First-principles data

Compound, Symmetry, Case, Method, Remark, Result, measured
ordered HgSe0.5Te0.5, "R-3m, No. 166", -, PW91, -, average DOS within approximately ±0.2 eV of the Fermi level 0.602 states/eV per atom; mean carrier speed at the Fermi energy 6.097 10⁵ m/s, -
In2GaP3, "I-4m2, No. 119", -, PET-OMat-S+D3(BJ) (machine-learned potential), -, "single-crystal elastic constant C44 47.32 GPa; Poisson's ratio (Voigt–Reuss–Hill average) 0.283; empirical Vickers hardness estimate 5.334 GPa; polycrystalline longitudinal elastic wave velocity vl 5.048 km/s; speed of sound (shear waves, polycrystal) 2.776 km/s; θD from elastic constants 320.8 K", -
CsHgBr3, "Pm-3m, No. 221", -, DFT (LDA), doubtful, average DOS within approximately ±0.2 eV of the Fermi level 0.163 states/eV per atom, -
CuTiO2, "R3m, No. 160", -, DFT-PBEsol, -, average volume per atom 9.9 Å3/atom, -
PbSnS2, -, "free-standing 2D crystal, biaxial in-plane strain ε = +0.75%", RPBE, -, hole effective mass (harmonic mean over directions) 0.397 m_e, -
orthorhombic iron(II) disulfide, -, -0.8% uniaxial strain parallel to [001], DFT-PBE, -, lowest optical phonon frequency at Γ (imaginary shown as negative) 217.5 1/cm, -
In5Te3S2, I4/mmm, -4.5% uniaxial strain along [100], PET-MAD-S 1.6 (machine-learned potential), -, average volume per atom 26.8 Å3/atom, -
Mn3Co20B6, "Fm-3m, No. 225", -, DFT-PBE, -, total magnetic moment per atom 1.01 μB per atom, "Mn3Co20B6 (alloy, Fm-3m): saturation moment per atom 0.6931 μB (6 K, SQUID magnetometry)"